DFT results

When Ba3RuMnO7 in I4mm, no. 107 is calculated with PBE+U, the maximum atom-resolved spin moment is 3.730 μ_B.
We ran DFT-r2SCAN on Co2VP2O9 in I4cm, no. 108 and found that its maximum atom-resolved spin moment is 2.710 μ_B.
We ran PBE+U on NiSnNb2O8 in C2/m, no. 12 and found that its maximum atom-resolved spin moment is 1.812 μ_B and its m_h* (harmonic average over directions) is 1.465 m₀.
When Zr2Mn3Si in Ama2, no. 40 is calculated with DFT-PBE, the maximum atom-resolved spin moment is 1.330 μ_B.
We ran DFT-PBEsol on Fe4Pt in I4/mmm, no. 139 and found that its maximum atom-resolved spin moment is 2.731 μ_B.
We ran DFT-PBEsol on LiMnO2 in Fddd and found that its maximum atom-resolved spin moment is 3.010 μ_B. In the lab, LiMnO2 (Pmmn) shows an ordered moment of 3.69 μB (for Mn, 11 K, neutron powder diffraction).
When Na2Mn2AsSb in P4mm, no. 99 is calculated with LAK, the maximum atom-resolved spin moment is 3.954 μ_B.
When β-cobalt aluminide is calculated with LAK (remark: doubtful), the maximum atom-resolved spin moment is 0.138 μ_B.
We ran PBE+U on LiBiV2O7 in P21, no. 4 and found that its maximum atom-resolved spin moment is 0.000 μ_B.
When dimanganese trioxide in R-3c, no. 167 (ferromagnetic order) is calculated with DFT-r2SCAN, the maximum atom-resolved spin moment is 3.721 μ_B. As measured, Mn2O3 (Pbca) has an ordered moment of 3.1 μB (for Mn, 2 K, neutron powder diffraction).
When LiMoP2O8 in P21/c (-4.5% uniaxial strain along [100], other dimensions held) is calculated with DFT (LDA), the maximum atom-resolved spin moment is 0.762 μ_B.
When Ba2CaV3O9 in C2/m is calculated with DFT-r2SCAN, the maximum atom-resolved spin moment is 1.070 μ_B.